Computed values

PBEsol predicts that manganese mononitride [I4/mmm] (biaxially strained by -1% in the (100) plane) has a density of states N(E) averaged over approximately EF ± 0.4 eV of 0.566 states/eV per atom, a maximum site-projected spin moment of 2.696 Bohr magnetons, an elastic strain energy of 2.561 meV/atom and a mean biaxial stress (tension positive) of -4.873 GPa. As measured, unstrained MnN (theta-MnN, tetragonally distorted NaCl type, I4/mmm) has an ordered moment of 3.3 μB (for Mn, 300 K, neutron powder diffraction).
r2SCAN-L predicts that Pt6MnCr [P4/mmm] (ε_biax = +2% in the (110) plane, all other strains zero) has a net magnetic moment μ of 0.93 μB/atom.